Experimentally, LaNbO4 (C2/c) has an optical gap of 4.35 eV (from a fit that allows for excitons, at an unstated temperature, by diffuse reflectance, on a powder).
Task: estimate the PBEsol result for tetragonal lanthanum orthoniobate (-3% uniaxial strain along [001]).
Answer: calculated band gap 4.05 eV

Task: estimate the rVV10 result for As5 P3 (P3m1) (+2% uniaxial strain along [11-20]).
Answer: lowest optical phonon at the zone centre (negative if imaginary) 78.03 cm⁻¹

Q: What does r2SCAN give for TiMoRu3Co3 (P4mm)?
A: The density of states within about 0.2 eV of the Fermi level is 1.078 states/eV per atom.

Q: What does HSE06 give for HgAlTlSnBr4 (Cm)?
A: The volume is 34.4 Å³/atom.